DFT (r2SCAN) run on GaCo2Hf (Fm-3m, #225), ε_[111] = -3%, uniaxial finished: net spin moment = 0.26 μB/atom [expt.: unstrained GaCo2Hf (Fm-3m): saturation moment per atom 0.15 μB]
DFT (r2SCAN) run on PdIrBa2O6 (Fm-3m, #225), lattice fixed to that of Ba2IrNiO6 finished: net spin moment = 0.42 μB/atom
HISS run on CsCl-type MnNi finished: net spin moment = 2.50 μB/atom
DFT (PBEsol) run on RhSrO3 (Imma, #74) finished: net spin moment = 0.17 μB/atom
hybrid DFT (HSE06) run on Co5Al2 (R-3m) finished: net spin moment = 1.25 μB/atom
TASK run on SmKSe2 (R-3m, #166) finished: net spin moment = 1.25 μB/atom
DFT (PBEsol) run on TaNi2PO7 (Cm, #8) (remark: not the ground state) finished: net spin moment = 0.36 μB/atom
rVV10 run on MnAl (P4/mmm), at 15 GPa finished: net spin moment = 0.89 μB/atom
DFT (PBEsol) run on Ni8PdCo3 (C2/m, #12) finished: net spin moment = 0.87 μB/atom
LDA+U run on NiGa2O4 (P-3m1) finished: net spin moment = 0.29 μB/atom
PBEsol+SOC run on AlCoIrTa (R3m, #160) finished: net spin moment = 0.00 μB/atom
DFT (PBEsol) run on NiCoRh2 (C2/m, #12) finished: net spin moment = 0.80 μB/atom
DFT (r2SCAN) run on Mn3HfP2 (I4mm, #107), lattice fixed to that of HfTi3P2 finished: net spin moment = 1.59 μB/atom
SOGGA run on Mn2EuAs2 (P-3m1, #164) (remark: not the ground state) finished: net spin moment = 2.24 μB/atom
DFT-LDA run on Mn2LiIO6 (R3, #146) finished: net spin moment = 0.20 μB/atom
DFT (PBEsol) run on NiFePt2Ca4N2 (I4/mmm, #139), (001) biaxial strain, ε = +0.8% finished: net spin moment = 0.13 μB/atom